Simulation summary

According to PBE, a Pb atom occupying an Ag lattice site in AgPdMg2 (P4/mmm, tetragonal) (1 in every 8 substituted) has a substitution energy of 0.5 eV.
At the LDA level, AlGa4P3Sb2 (Cm, monoclinic) shows a calculated bandgap energy of 0.5 eV.
According to optB88-vdW, HgPt3 (Pm-3m, cubic) has an electronic density of states near the Fermi level (within about 0.2 eV) of 1.006 states/eV per atom and a ⟨v_F⟩ of 3.827 10⁵ m/s.
According to PBEsol, a Bi atom occupying a Sb lattice site in Sn2SbCl (R-3m, rhombohedral) (1 in every 7 substituted) has a lattice constant a of 4.437 Å, a unit-cell parameter c of 20.42 Å, a ⟨d⟩ from the doped site to its 6 NNs of 3.096 Å and a change in average atomic volume of 0.436 %.
At the LDA level, the (11-20) surface plane of CoPtO2 delafossite (4.2 Å thick film) shows an electronic density of states near the Fermi level (within about 0.2 eV) of 1.021 states/eV per atom, a spin polarization near E_F of -31.93 % and a maximum local spin moment of 1.540 Bohr magnetons.
At the PBE level, AlB3N4 (P-43m, cubic) shows a ΔE_f of -1.0 eV per atom.
At the LDA level, the (11-20) surface plane of InCuSe2 (R3m, rhombohedral) (8.2 Å thick film) (remark: doubtful: it includes the strain energy of another functional's geometry) shows a surface formation energy of 0.4 J/m^2.
At the rVV10 level, an ultrathin sheet of CoSBr (Pmmn, orthorhombic) (1-layer slab) shows a calculated bandgap energy of 0.0 eV.
At the PBE0@PBE level, the (11-20) surface plane of α-AlLiO2 (4.2 Å thick film) shows a calculated lowest direct band-gap energy E_dir of 4.900 eV.
According to r2SCAN, Li2PdO2 (Immm) (remark: doubtful: it includes the strain energy of another functional's geometry) has a ΔE_f of -1.6 eV per atom.
At the WC level, the (010) surface plane of Sb4SeTe5 (C2/m, monoclinic) (4.2 Å thick film) shows a CBM depth below vacuum of 3.7 eV.
At the LDA level, the (001) surface plane of orthorhombic HfSrO3 (Pnma, orthorhombic) (11.5 Å thick film) (remark: doubtful: it includes the strain energy of another functional's geometry) shows a surface formation energy of 1.6 J/m^2.
According to r2SCAN+rVV10, CuAl2 (P-3m1, trigonal) (remark: doubtful) has a ⟨v_F⟩ of 9.596 10⁵ m/s.
According to PBE, a (111) film of Pd (about 9 Å thick) has a vacuum work function of 5.2 eV.
At the PBE level, the (100) surface plane of NiRuSi4 (C2/m, monoclinic) (12.5 Å thick film) shows an electronic density of states near the Fermi level (within about 0.2 eV) of 0.371 states/eV per atom.
At the PBE level, SnSiC2 (Imm2, orthorhombic) shows an electronic density of states near the Fermi level (within about 0.4 eV) of 0.329 states/eV per atom and a max. Γ phonon freq. (computed cell) of 1256 1/cm.
According to rigid-ion Morse (force field), Sc4ZnMgO8 (F-43m, cubic) has a Hill-averaged Poisson ratio of 0.305, a v_L (polycrystal) of 8.109 km s⁻¹, an aggregate shear-wave velocity V_S of 4.291 km s⁻¹ and an elastic-constant Debye temperature T_D of 625.0 K.
At the PBE level, MoTi (P2_1/m, monoclinic) shows an electronic density of states near the Fermi level (within about 0.2 eV) of 1.166 states/eV per atom.
According to PET-OMat-S (machine-learned potential), PtPdNi2Si2Ge2 (Pm) has a ΔE_f of -0.4 eV per atom.
According to r2SCAN+D3(BJ), neutral antisite Se on the Pt sublattice in PtZrSe3Te (P3m1, trigonal) (supercell of 24 atoms) (remark: doubtful: the average over energy may be far from the value at the Fermi level itself, and can even change the other way) has an electronic density of states near the Fermi level (within about 0.4 eV) of 0.204 states/eV per atom.
At the r2SCAN level, VNiSi (F-43m) (remark: doubtful) shows an electronic density of states near the Fermi level (within about 0.4 eV) of 0.840 states/eV per atom and a spin polarization near E_F of 88.38 %.
According to PET-OMat-S (machine-learned potential), the (100) surface plane of SnMg2SiN4 (I-4, tetragonal) (7.1 Å thick film) has a surface formation energy of 2.6 J/m^2.
At the PBEsol level, the (100) surface plane of MgSiO3 (C2/m, monoclinic) (15.5 Å thick film) shows a surface formation energy of 1.1 J/m^2.
According to PBEsol, HfGeSi4N8 (R3m, rhombohedral) has an orientationally averaged effective hole mass (harmonic average) of 0.677 m_e.
According to PBE0+D3(BJ), Ba2ZrSnO6 (P4/mmm) has a calculated bandgap energy of 4.8 eV. In the lab, BaZr0.5Sn0.5O3 (alloy, Pm-3m) shows a band gap of 4.2 eV (UV-vis diffuse reflectance at room temperature).
According to PBE+D3, the (11-20) surface plane of ZnCd3S2Se2 (R3m, rhombohedral) (4.1 Å thick film) has a CBM depth below vacuum of 3.5 eV.
According to PBE+U, Li3MnO2F2 (Cmmm) has a maximum local spin moment of 3.820 Bohr magnetons.
According to PBE+D3(BJ), neutral O in an interstitial position in GaInS2 (R3m, rhombohedral) (supercell of 28 atoms) has a largest displacement magnitude among host-lattice atoms of 0.553 Å.
At the PBEsol level, the (10-10) surface of delta′-NbN (P63/mmc) (5.2 Å film) shows an electronic density of states near the Fermi level (within about 0.2 eV) of 0.803 states/eV per atom.
According to PBE, the (100) surface of Si3C2Ge (Imm2) (6.2 Å film) has a CBM depth below vacuum of 4.8 eV.
According to PBE+D3(BJ), an ultrathin sheet of SbGaSe2Te (C2/m, monoclinic) (1-layer slab) has a ΔE_f of -0.2 eV per atom.
At the r2SCAN level, Ga2CoO4 (I4_1/amd, tetragonal) shows a maximum local spin moment of 2.653 Bohr magnetons.